First-principles data

GGA-PBE run on ordered Ga0.75Al0.25P (Pmm2), uniaxial strain ∥ [001]: -1% finished: calculated direct band gap = 1.610 eV
GGA-PBE run on Cu4AlGa3O8 (P-3m1), -2.4% (0001) biaxial strain finished: E_strained − E_unstrained = 12.25 meV per atom, average in-plane stress (tensile positive) = -7.424 GPa
LDA run on ordered Mg0.5Zn0.5O (Pmn21) (remark: doubtful: it includes the strain energy of another functional's geometry) finished: energy relative to the P3m1 ordering = 0.536 meV per atom
PET-MAD-S 1.6 (machine-learned potential) run on MgInP2C2 (Pmm2) finished: lowest optical phonon frequency at Γ (imaginary shown as negative) = -35.67 cm⁻¹
HSEsol run on Ge5Si7 (P3m1) finished: calculated direct band gap = 0.957 eV
PBE+D3(BJ) run on 1T-PtSe2 (P-3m1) finished: volume per atom = 19.8 Å³ per atom [experiment: volume = 20.18 Å³/atom (diffraction)]
PET-OMat-S (machine-learned potential) run on InAs (Pmmn) finished: Debye temperature from elastic wave velocities = 270.2 K [experiment: InAs (sphalerite, F-43m): Debye temperature = 249 K]
GGA-PBEsol run on ScInGa2O6 (R3) finished: calculated direct band gap = 2.881 eV
GGA-PBEsol run on IrCoAl2 (I4/mmm) finished: ΔHf = -0.75 eV atom⁻¹
GGA-PBE run on HfSiO4 (hafnium silicate) (Cmmm) finished: incompressibility = 241 GPa
GGA-PBEsol run on M'-lutetium tantalate, +1% (001) biaxial strain finished: first-shell Lu bond distance (max.) = 2.561 Å, strain along the (001) plane normal = -0.627 %
GGA-PBE run on normal spinel magnesium gallate, -1% (001) biaxial strain finished: E_strained − E_unstrained = 1.286 meV per atom, average in-plane stress (tensile positive) = -1.908 GPa
PBE+D3 run on KLaSn2O6 (P4/mmm), uniaxial strain ∥ [001]: -1% finished: electron effective mass = 0.20 m_0
GGA-PBEsol run on KO3Br (R3m), sheared by +1.5% between the [0001] and [11-20] axes finished: electron effective mass = 0.65 m_0
MACE-MPA-0+D3(BJ) (machine-learned potential) run on ZnSnPAs (I212121) finished: incompressibility = 74 GPa
SevenNet-0 (machine-learned potential) run on EuTiO3 (europium titanate) (Pm-3m), biaxially strained by +2.4% in the (110) plane, cell otherwise fixed finished: E_strained − E_unstrained = 17.04 meV per atom, average in-plane stress (tensile positive) = 8.844 GPa